Simulation summary

NaGd4FeO8 [Cmmm]
functional: PBE+U
V/N: 13 Å³ per atom

ordered GaSe0.75S0.25 [#156]
functional: PET-OMAD-S+D3(BJ) (machine-learned potential)
V/N: 22 Å³ per atom

Pb2ZrNbO6 [P4mm]
functional: SevenNet-l3i5 (machine-learned potential)
V/N: 15 Å³ per atom

InGa2P3 [R3]
functional: PBE
V/N: 23 Å³ per atom

TaNbRu5Co [Immm], +1.5% uniaxial strain along [100]
functional: MACE-MPA-0 (machine-learned potential)
V/N: 15 Å³ per atom

CaSc2Si2O8 [#165]
functional: rigid-ion Morse (force field)
V/N: 15 Å³ per atom

ScAlO3 [R3c], +0.8% biaxial strain in the (0001) plane
functional: LDA
V/N: 10 Å³ per atom
measured: unstrained ScAlO3 (Pnma): volume 9.30 Å³/atom (diffraction)

MgZn2O3 [#156], -2% strain applied along the [1-100] axis
functional: PBEsol
V/N: 12 Å³ per atom

Zn7S4Se3 [R3m]
functional: optB88-vdW
V/N: 22 Å³ per atom

Co3NiSi4 [#146]
functional: PET-MAD-S 1.6 (machine-learned potential)
V/N: 11 Å³ per atom

HfCo2PdSi4 [Pm], -0.75% biaxial strain in the (010) plane
functional: r2SCAN
V/N: 14 Å³ per atom

ordered W0.25Mo0.75SSe [#8], +1.5% strain applied along the [001] axis
functional: PBE+D3(BJ)
V/N: 19 Å³ per atom